First-principles data

At the r²SCAN+rVV10 level, AgBiP<sub>2</sub>Se<sub>6</sub> (space group R-3) shows a calculated band-gap energy of 1.6 eV. As measured, it has a band gap of 1.4 eV (powder, 295 K, diffuse reflectance). At the HSE06 level, the strontium zinc oxide Sr<sub>2</sub>Zn<sub>3</sub>O<sub>5</sub> (space group Immm) shows a calculated band-gap energy of 2.0 eV. According to r²SCAN+U, spinel manganese orthotitanate (space group Fd-3m) has a calculated band-gap energy of 2.9 eV. According to r²SCAN+rVV10, AlCd<sub>2</sub>CuS<sub>2</sub>Se<sub>2</sub> (space group Cm) has a calculated band-gap energy of 0.7 eV.